HSE06 run on strontium hexaborate (SrB₆O₁₀) (space group P2₁) finished: formation energy = -2.6 eV per atom
r2SCAN run on Ru₅PdGa₆ (space group Immm), (100) surface finished: work function φ = 4.7 eV
r2SCAN run on tetragonal SrC2 (space group I4/mmm) finished: crystallographic density Dx = 3.24 g/cc, cohesive energy (E_coh) = 5.81 eV per atom; vs experiment: density = 3.2 g/cm³ (tetragonal)
r²SCAN+U run on KV(HPO₃)₂ (space group Cmc2₁) finished: shear modulus = 29 GPa, E-modulus = 75 GPa
r²SCAN+rVV10 run on CrTi₃Se₆S₂ (space group C2/m), orbitals: Cr S Se Ti finished: IP of the freestanding monolayer = 5.98 eV, vacuum-level shift from one side of a freestanding layer to the other = 0.00 eV, computed band gap shift of the free-standing single layer relative to the bulk = 0.00 eV, net magnetic moment per unit area of a freestanding monolayer = 6.6 μB per nm², energy cost of exfoliation per unit area (ΔE_exf) = 21.4 meV/Å²
r²SCAN+U run on RbMnO2 (space group I-42d) finished: magnetization M = 1.0 μB/atom
r2SCAN run on Hf₂VN₄ (space group P1̄) (remark: the magnetic order is undecided) finished: maximum atomic magnetic moment μ_max = 0.68 Bohr magnetons, magnetisation μ0M = 0.00 T, modulus of the electron spin polarization P(EF) = 0.00 %, E(lowest non-FM order) − E(FM) = -3 meV per magnetic atom
HSE06 run on stannite copper magnesium tin sulfide finished: computed energy band gap = 1.5 eV; vs experiment: band gap = 1.6 eV
r²SCAN+U run on Na₃Co(CO₃)₂Cl (space group Fd3̄) finished: magnetization M = 0.0 μB/atom
r²SCAN+rVV10 run on IrO3 (space group Cmcm) finished: formation energy = -0.5 eV per atom
r²SCAN+rVV10 run on TiMoCo₂Ge₂ (space group P4̄2c), (110) surface, non-spin-polarized finished: work function φ = 4.5 eV
r²SCAN+rVV10 run on copper monoselenide (CuSe) (space group P3̄m1) finished: V/N = 19 Å^3/atom; vs experiment: CuSe (P63/mmc): volume = 19.31 Å³/atom (diffraction)
PBEsol run on Ti₅Fe₂GaC₅ (space group P4/mmm) finished: shear modulus = 144 GPa, E-modulus = 357 GPa
PBEsol run on ScTi₃Mo₂Al₂ (space group P4̄m2) finished: crystallographic density Dx = 5.59 g/cc, energy above the convex hull of competing phases = 78 meV atom⁻¹, density of states at the Fermi energy = 0.72 per eV per atom
r²SCAN+rVV10 run on KBa₄Bi₃O (space group I4/mcm) finished: bulk modulus = 27 GPa
r2SCAN run on Ti₃Rh₂ (space group I4/mmm) finished: V/N = 15 Å^3/atom